DFT results

LDA gives Ag3In3Sn2 (Pmm2) (at 2 GPa) a cell volume per atom of 21.2 Å^3/atom.
CHGNet 0.3.0 (machine-learned potential) predicts that YO (F-43m) (+1% biaxial strain in the (110) plane) has a cell volume per atom of 18.2 Å^3/atom.
PBE predicts that Sn2CGe (R3m, no. 160) has a cell volume per atom of 23.2 Å^3/atom.
MACE-MPA-0 (machine-learned potential) gives fluorite-type In2Pt a cell volume per atom of 22.7 Å^3/atom. In the lab, In2Pt (Fm-3m) shows a volume of 21.37 Å³/atom (diffraction).
r2SCAN predicts that D022 Al3Ta (I4/mmm, no. 139) has a cell volume per atom of 15.7 Å^3/atom. Experiment gives Al3Ta (I4/mmm) a volume of 15.75 Å³/atom (293 K, diffraction).
rev-vdW-DF2 predicts that Ge7SiC8 (P3m1, no. 156) has a cell volume per atom of 12.9 Å^3/atom.
PBEsol gives PtPdGe2 (P21/m) (-1.5% uniaxial strain along [010]) a cell volume per atom of 16.0 Å^3/atom.
PBE gives MgNaBO3 (C2/c, no. 15) (+1% uniaxial strain along [100]) a cell volume per atom of 10.4 Å^3/atom. In experiments on unstrained MgNaBO3 (C2/c), the volume is 10.02 Å³/atom (295 K, diffraction).
PBEsol gives Na3LiI4 (P-43m) a cell volume per atom of 40.6 Å^3/atom.
r2SCAN predicts that SnNiCoSi (P4mm, no. 99) has a cell volume per atom of 13.7 Å^3/atom.
PBEsol predicts that K2Br3 (R-3c, no. 167) (at 8 GPa) has a cell volume per atom of 25.2 Å^3/atom.
MACE-MPA-0 (machine-learned potential) predicts that TiZrSi2 (P2_1/m, no. 11) (+1% biaxial strain in the (010) plane) has a cell volume per atom of 16.5 Å^3/atom.
PBE+U predicts that MnCrLi4O6 (C2/c, no. 15) has a cell volume per atom of 8.7 Å^3/atom.
SevenNet-0 (machine-learned potential) predicts that InGaO3 (R3c) has a cell volume per atom of 11.5 Å^3/atom. In the lab, InGaO3 (P63/mmc) shows a volume of 11.42 Å³/atom (diffraction).
SevenNet-0 (machine-learned potential) predicts that L12 Fe3Pt has a cell volume per atom of 13.1 Å^3/atom. As measured, it has a volume of 12.97 Å³/atom (diffraction).
PET-OMAD-S (machine-learned potential) predicts that Ge3Si5 (Pm) has a cell volume per atom of 20.9 Å^3/atom.
PET-OMat-S (machine-learned potential) gives TiSnSr2O6 (P4/mmm, no. 123) (at 3 GPa) a cell volume per atom of 12.8 Å^3/atom.
r2SCAN predicts that Hf3CeSi4 (Pm, no. 6) (-1% uniaxial strain along [100]) has a cell volume per atom of 18.3 Å^3/atom.
r2SCAN+rVV10 gives Zr2Ti4NbN7 (R-3m) (+0.5% biaxial strain in the (0001) plane) a cell volume per atom of 10.4 Å^3/atom.
PET-OMAD-S (machine-learned potential) gives SiC2 (P-3m1, no. 164) (-1% biaxial strain in the (0001) plane) a cell volume per atom of 8.9 Å^3/atom.
PBE gives Al4AsSb3 (Cm, no. 8) (+0.75% biaxial strain in the (010) plane) a cell volume per atom of 29.1 Å^3/atom.
rev-vdW-DF2 gives Ge2SbGaTe5 (P3m1, no. 156) (+2% biaxial strain in the (0001) plane) a cell volume per atom of 28.8 Å^3/atom.
PBE gives cubic Co3O4 (-4.5% biaxial strain in the (001) plane) a cell volume per atom of 9.1 Å^3/atom. As measured, unstrained Co3O4 (Fd-3m) has a volume of 9.43 Å³/atom (301 K, diffraction).
r2SCAN predicts that Ti2ZrBa3O9 (Cmm2, no. 35) (+0.8% biaxial strain in the (100) plane) has a cell volume per atom of 13.8 Å^3/atom.
r2SCAN predicts that In3As2Sb (P3m1, no. 156) (-1.5% uniaxial strain along [11-20]) has a cell volume per atom of 30.5 Å^3/atom.
PBE gives CdAl13Co2 (Amm2, no. 38) a cell volume per atom of 16.1 Å^3/atom.
EAM (force field) predicts that NiCu3 (Pm-3m) has a cell volume per atom of 11.6 Å^3/atom.
PET-OMAD-S (machine-learned potential) gives Au2Sr (P6/mmm, no. 191) (-0.5% biaxial strain in the (0001) plane) a cell volume per atom of 24.4 Å^3/atom. Experimentally, unstrained Au2Sr (Imma) has a volume of 24.15 Å³/atom (diffraction).
MACE-MPA-0 (machine-learned potential) gives CdNa (Pmmn, no. 59) (+1.2% uniaxial strain along [100]) (remark: doubtful: it relaxed to a cell whose proportions differ from the given one's by over 8%) a cell volume per atom of 26.5 Å^3/atom.
PBE predicts that MgS3 (Pmm2) (remark: doubtful: the k-mesh, or the interpolation on it, may be too coarse) has a cell volume per atom of 18.9 Å^3/atom.
PBEsol gives ZrSi2O6 (C2, no. 5) a cell volume per atom of 15.7 Å^3/atom.
MEAM (force field) predicts that Al3Pt2 (P-3m1, no. 164) (-0.8% biaxial strain in the (0001) plane) has a cell volume per atom of 16.1 Å^3/atom.